How well do first-principles methods describe K2ScSi4O10F (I4/m)?

Volume
- calculated, DFT-r2SCAN: 14.29 Å³/atom
- measured: 14.24 Å³/atom (diffraction)